First-principles data

Crystal & Symmetry & Method & Atomic volume [Å³ per atom] & experiment \\
\hline
C6H16Cl2N2O3 & P21 & r2SCAN+rVV10 & 8 & volume = 8.79 Å³/atom (293 K, diffraction) \\
AlPtSr$_2$O$_6$ & R$\bar{3}$m & r2SCAN meta-GGA & 12 & - \\